Calculated properties

| compound | space group | method | energy of formation [eV/atom] | measured |
|---|---|---|---|---|
| CaCo2O4 | P21/m | r2SCAN | -1.94 | - |
| Ac2Th5Si12 (actinium thorium silicide) | P6/mmm | r2SCAN+rVV10 | -0.60 | - |
| Mg2PtO4 | Cmmm | r2SCAN | -1.99 | - |
| ThSnF6 (thorium tin fluoride) | P21/m | r2SCAN+rVV10 | -3.70 | - |
| Th2AsTe2 | Cmcm | r2SCAN | -1.39 | - |
| SrPd2Ge2 (strontium palladium germanide) | I4/mmm | r2SCAN+rVV10 | -0.74 | - |
| altaite (PbTe) | - | r2SCAN | -0.50 | formation enthalpy -70.6 kJ/mol (at 298 K) |
| ZrTa3C4 (zirconium tantalum carbide) | Cmmm | r2SCAN | -0.79 | - |
| CaHPO4 | P21 | PBEsol | -2.46 | CaHPO4 (P-1): formation enthalpy -435.2 kcal/mol (298 K) |
| BaIr2 intermetallic | Fd-3m | r2SCAN | -0.12 | - |
| NbMo3ReSn intermetallic | Cmcm | r2SCAN | 0.00 | - |
| Sn2PaO4Cl | P4/mmm | r2SCAN | -2.42 | - |